Simulation summary

Pt2Al3 (P-3m1)
functional: r²SCAN+rVV10, corrected for spin-orbit coupling
formation enthalpy: -1.03 eV/atom
experiment: formation enthalpy -475 kJ/mol, or -0.9846 eV/atom (quoted from the de Boer and Pretorius compilations)

defect chalcopyrite HgIn2Te4
functional: optB86b-vdW
formation enthalpy: -0.24 eV/atom

Tl2SeO4 (Pnma)
functional: r²SCAN, corrected for spin-orbit coupling
formation enthalpy: -0.85 eV/atom
experiment: formation enthalpy -635.8 kJ/mol (298.15 K, solubility measurements)

delafossite CoPdO2 (R-3m)
functional: r2SCAN
formation enthalpy: -1.07 eV/atom